crystal  symmetry  case  functional  remark  result  measured
tetragonal Li$_{4}$RuO$_{5}$  I4/m, tetragonal  -  r2SCAN  -  shear modulus 75.5 GPa; Young's modulus 180 GPa  -
monoclinic Eu$_{2}$SiSe$_{4}$  P2$_{1}$, monoclinic  -  r2SCAN  the magnetic order is undecided  magnetic moment 2.0 μB/atom  -
tetragonal CsPd$_{2}$As$_{2}$  P4/mmm, tetragonal  spin-unpolarized  r2SCAN  -  density 6.35 g/cm³; cohesive energy 3.37 eV/atom; states at Fermi level 0.987 per eV per atom  -
cubic KNa$_{2}$Sb  Fm$\bar{3}$m, cubic  -  HSEsol  -  magnetic moment 0.0 μB/atom  -
orthorhombic CsBaBr$_{3}$  Pnma, orthorhombic  -  r2SCAN  -  density 3.70 g/cm³; energy above competing phases 40 meV/atom; cohesive energy 3.65 eV/atom  CsBaBr3 (phase not stated): density 3.8 g/cm³ (single crystal, Eu-doped)
MnSO4  Cmcm  -  r2SCAN+U  -  lead of parallel spins over the best other order -4.4 meV per magnetic atom  -
orthorhombic Ca$_{2}$Pd$_{4}$GaGe  Pmn2$_{1}$, orthorhombic  -  PBEsol  -  density 7.47 g/cm³; states at Fermi level 0.45 per eV per atom  -
tetragonal NaLaSe$_{4}$  P4/nbm, tetragonal  -  G₀W₀@r2SCAN (with r2SCAN's spin-orbit coupling added)  -  computed least direct gap by G0W0 with spin-orbit coupling 2.60 eV; computed excess of the least direct gap over the band gap by G0W0 with spin-orbit coupling 0.82 eV  -
Heusler ScAu$_{2}$Al  -  -  LDA  -  formation energy -0.8 eV/atom  -
tetragonal Ba$_{3}$Pd$_{2}$O$_{7}$  I4/mmm, tetragonal  -  r2SCAN  -  magnetic moment 0.0 μB/atom  -
NiB  Cmcm  no spin  r2SCAN  -  bulk modulus 278 GPa  -
hexagonal ReCoB  P$\bar{6}$2m, hexagonal  -  r2SCAN  -  largest atomic moment 0.99 μB; magnetisation 0.55 T; size of the spin polarisation at Fermi level 12 %; lead of parallel spins over the best other order 19.9 meV per magnetic atom  -
Be4In3Al5S16  P-4  -  DD-RSH-CAM with spin-orbit coupling  -  computed band gap 4.3 eV  -
PdCd2I6  F222, No. 22  -  PBE  -  magnetic moment 0.0 μB/atom  -
trigonal RbFeMo$_{2}$O$_{8}$  P$\bar{3}$m1, trigonal  -  HSE06  -  density 3.54 g/cm³  -
hexagonal ScAl$_{2}$  P6$_{3}$/mmc, hexagonal  -  PBE  -  volume 18 Å³/atom  -
monoclinic Tl$_{2}$PbMo$_{3}$Se$_{4}$  P2$_{1}$/m, monoclinic  -  r2SCAN  -  density 7.63 g/cm³; energy above competing phases 85 meV/atom; cohesive energy 3.86 eV/atom; states at Fermi level 0.15 per eV per atom  -
cubic ordered Ba$_{0.5}$Ca$_{0.5}$TiO$_{3}$  Fm$\bar{3}$m, cubic  -  r2SCAN  -  computed band gap 2.2 eV  -
tetragonal Li$_{2}$MgGeS$_{4}$  I$\bar{4}$, tetragonal  -  r2SCAN  -  volume 21 Å³/atom  -
orthorhombic Sr$_{2}$Nb$_{5}$O$_{10}$  Amm2, orthorhombic  -  r2SCAN  -  magnetic moment 0.0 μB/atom  -
Sr3O2I2  Pnma  -  r2SCAN  -  computed least direct gap 2.74 eV  -
tetragonal VO$_{2}$  P4/nmm, tetragonal  -  r2SCAN+U  -  volume 11 Å³/atom  VO2 (P21/c): volume 9.84 Å³/atom (diffraction)
hexagonal RbZnAs  P6$_{3}$/mmc, hexagonal  -  PBE  -  volume 29 Å³/atom  -
Ba2Mn3As2Te2  P-4m2  -  r2SCAN  -  computed least direct gap 0.89 eV  -
triclinic NiAuF$_{6}$  P$\bar{1}$, triclinic  -  r2SCAN+U  -  computed band gap 1.1 eV  -
Cu2SiSe3  Imm2  -  HSE06  -  computed least direct gap 0.65 eV; density 5.16 g/cm³  Cu2SiSe3 (β, monoclinic, Cc): density 5.237 g/cm³ (X-ray density)
monoclinic Pa$_{2}$W$_{2}$O$_{11}$  C2/m, monoclinic  -  r2SCAN  -  magnetic moment 0.0 μB/atom  -
trigonal CaOs$_{2}$O$_{6}$  P$\bar{3}$1m, trigonal  -  r2SCAN  -  volume 13 Å³/atom  -
cubic K$_{2}$MoTcO$_{6}$  Fm$\bar{3}$m, cubic  -  r2SCAN+U  -  magnetic moment 0.0 μB/atom  -
tetragonal LaSbSe  P4/nmm, tetragonal  -  r2SCAN  -  density 6.65 g/cm³; energy above competing phases -106 meV/atom; cohesive energy 4.76 eV/atom; states at Fermi level 0.09 per eV per atom  -
LiFe(AsO4)(OH)  P-1  -  r2SCAN+U+rVV10  -  magnetic moment 0.0 μB/atom  -
rhombohedral Cs$_{3}$PtF  R$\bar{3}$c, rhombohedral  -  r2SCAN with spin-orbit coupling  -  spin splitting at the valence edge in r2SCAN 0.000 meV; Rashba coefficient of the valence edge in r2SCAN 0.00 eV Å; spin splitting at the conduction edge in r2SCAN 0.000 meV; Rashba coefficient of the conduction edge in r2SCAN 0.00 eV Å; valley splitting of the valence edge in r2SCAN 0.000 meV  -